Computed values

GaAl3As2Sb2 (Pm) by MS2 -> computed band gap 0.88 eV
tetragonal CoTa<sub>2</sub> (101) surface (I4/mcm), film thickness 7.7 Å by r²SCAN -> computed band gap 0.00 eV [measured: bulk CoTa2 (C16, I4/mcm): band gap 0 eV (a metal, no gap)]
tetragonal CaSrPBr (P4/mmm) by HSE06 -> computed band gap 0.53 eV
monoclinic Pb<sub>6</sub>S<sub>5</sub>Se (010) surface (C2/m), film thickness 18.9 Å by PBE (remark: doubtful: so small a gap may close between the k-points) -> computed band gap 0.09 eV
epsilon-SnAg<sub>3</sub> (100) surface (Pmmn), film thickness 9.6 Å by r²SCAN -> computed band gap 0.00 eV [measured: bulk SnAg3 (Pmmn): band gap 0 eV (a metal, no gap)]
tetragonal SnTiSr<sub>2</sub>O<sub>6</sub> (100) surface (I4/m), film thickness 8.4 Å by PBEsol -> computed band gap 2.47 eV
cubic RuGe (110) surface (Pm-3m), film thickness 4.3 Å by PBE -> computed band gap 0.00 eV [measured: bulk RuGe (B20 cubic, P213): band gap 0.15 eV (ceramic, electrical resistivity)]
Ti5NbN6 (C2/m), (100) surface, 13.5 Å film by r²SCAN -> computed band gap 0.00 eV
GeSiN<sub>2</sub>O, (100)-oriented slab, ~10 Å thick, indexed on the ordered crystal's axes by PBE -> computed band gap 2.92 eV
rhombohedral cadmium iodide (R-3m), two-dimensional crystal, N = 2 layers by r²SCAN+rVV10 -> computed band gap 2.72 eV [measured: bulk CdI2 (phase not stated): band gap 3.1 eV (bulk)]
CdI2-type tin diselenide, two-dimensional crystal, N = 4 layers by LDA -> computed band gap 0.44 eV [measured: SnSe2 (P-3m1): band gap 1.0 eV (n-type)]
monoclinic ordered Sn<sub>0.75</sub>Si<sub>0.25</sub> (Cm) by vdW-DF-C09 -> computed band gap 0.00 eV